Simulation summary

crystal	symmetry	system	functional	mean atomic volume [Å3/atom]	expt.
Ca2AuBi	Fm-3m	-	PET-OMat-S (machine-learned potential)	27.8	-
HfV2Al3In	Fmm2	-	HSE06	16.3	-
Se	C222_1	-	rVV10	29.3	Se (P21/c): volume = 30.13 Å³/atom (diffraction)
PtNiCu2	P4/mmm	-	GGA-PBEsol	12.1	-
InCu	P6_3/mmc	-	r²SCAN+rVV10	18.3	-
GaBP2	P-4m2	-1.6% uniaxial strain along [100]	r²SCAN	15.5	-
Y4In3GaSe2	Pm	under uniaxial strain of +1.6% in the [010] direction	GGA-PBEsol	24.1	-
BaSi2	P6/mmm	under uniaxial strain of +0.5% in the [11-20] direction	LDA	23.8	unstrained BaSi2 (P6/mmm): volume = 26.87 Å³/atom (diffraction)
CaZn4Se4Te	Imm2	-	r²SCAN	26.1	-
BaSrSn2S6	Amm2	-	LDA	22.8	-
SrAgAsO4	Cmcm	-	GGA-PBEsol	15.0	-
Zn4S3Se	I4/mmm	-	r²SCAN	16.9	-
ScGa2AlO6	R-3	-	HSE06	10.2	-
Nb4MoAl	P4/mmm	-	r²SCAN	17.2	-
Hf2InN	R-3m	-	r²SCAN	16.8	-
Na3VS2Se2	Cmm2	-	r²SCAN+D3(BJ)-ATM	40.2	-